Calculated properties

According to HSE06@PBE, Bi₄K₂S₇ (C2/c, No. 15) has a calculated bandgap of 2.05 eV. At the DFT-PBEsol level, ZrH₂ (zirconium(II) hydride) (I4/mmm, No. 139) (in the TiH₂ lattice) shows a calculated bandgap of 0.00 eV. At the DFT-PBEsol level, ordered SnSe₀.₈Te₀.₂ (C2/m, No. 12) shows a calculated bandgap of 0.00 eV. Measurements on SnSe0.8Te0.2 (alloy, Pnma) find an optical gap of 0.6 eV (298 K, Te content approximately 20%, near solubility limit). At the HSE06+SOC level, zinc blende Si₀.₅Ge₀.₅ shows a calculated bandgap of 1.10 eV. In experiments on Si0.5Ge0.5 (alloy, amorphous), the optical gap is 1.45 eV (film, hydrogenated a-Si,Ge:H, about 50 at.% Ge, glow discharge, Tauc plot). According to hybrid DFT (HSE06), a sheet of Bi₂SnTe₄ has a calculated bandgap of 1.11 eV. At the DFT-PBEsol level, ScIn3Ga2N6 (Cm) (on the lattice of ScIn3Al2N6) shows a calculated bandgap of 0.87 eV. At the DFT (LDA) level, B1 scandium monoantimonide (under uniaxial strain of -2% in the [001] direction) shows a calculated bandgap of 0.00 eV. At the WC level, CaSO₄ (anhydrous calcium sulfate) (F4̄3m, No. 216) shows a calculated bandgap of 5.56 eV. According to PBE0, BrNNa₄ (P6̄m2, No. 187) has a calculated bandgap of 0.53 eV. According to PBE0@PBE, Mg2SnSiN4 (C2) (+1.2% biaxial strain in the (001) plane) has a calculated bandgap of 3.96 eV. According to AM05, Zr3O (R-3c) (+0.5% uniaxial strain along [0001]) has a calculated bandgap of 0.00 eV. At the DFT-PBE level, a sheet of MoSTe shows a calculated bandgap of 1.29 eV. According to HSE06@PBE, Al₂NbO₈Ta (Cm, No. 8) (-0.75% (001) biaxial strain) has a calculated bandgap of 5.63 eV. According to DFT (LDA), Bi₈Te₉ (R3̄m, No. 166) has a calculated bandgap of 0.00 eV. According to DFT (r2SCAN), BBaF₁₀P (P6̄2m, No. 189) has a calculated bandgap of 8.16 eV. According to DFT (r2SCAN), In2Ga4As5Sb (P3m1) (+2% uniaxial strain along [11-20], other dimensions held) has a calculated bandgap of 0.00 eV. At the r2SCAN0 level, GaPO₄ (gallium(III) phosphate) (I4̄, No. 82) shows a calculated bandgap of 7.90 eV. In the lab, GaPO4 (P3121) shows a band gap of 7.1 eV. At the revPBE level, NbNiYZn (Pm, No. 6) shows a calculated bandgap of 0.00 eV. At the DFT (r2SCAN) level, GeO2 (C2221) shows a calculated bandgap of 4.14 eV. In the lab, GeO2 (rutile, P42/mnm) shows a band gap of 4.6 eV (single crystal, spectroscopic ellipsometry). According to HSE06@PBE, CaF2 (Fm-3m) has a calculated bandgap of 9.48 eV. Measurements on CaF2 (Fm-3m) find a band gap of 12.0 eV (approximate value). According to DFT-PBEsol, As₂BGa (R3m, No. 160) has a calculated bandgap of 0.26 eV. According to DFT-PBE, N₃Nb₂Ta (P2₁/m, No. 11) (under uniaxial strain of -2% in the [001] direction) has a calculated bandgap of 0.00 eV. At the DFT-PBE level, AlInN₄Sc₂ (P2/m, No. 10) shows a calculated bandgap of 1.44 eV. At the HSEsol level, BIn₂N₄Sc (Cm, No. 8) shows a calculated bandgap of 1.52 eV.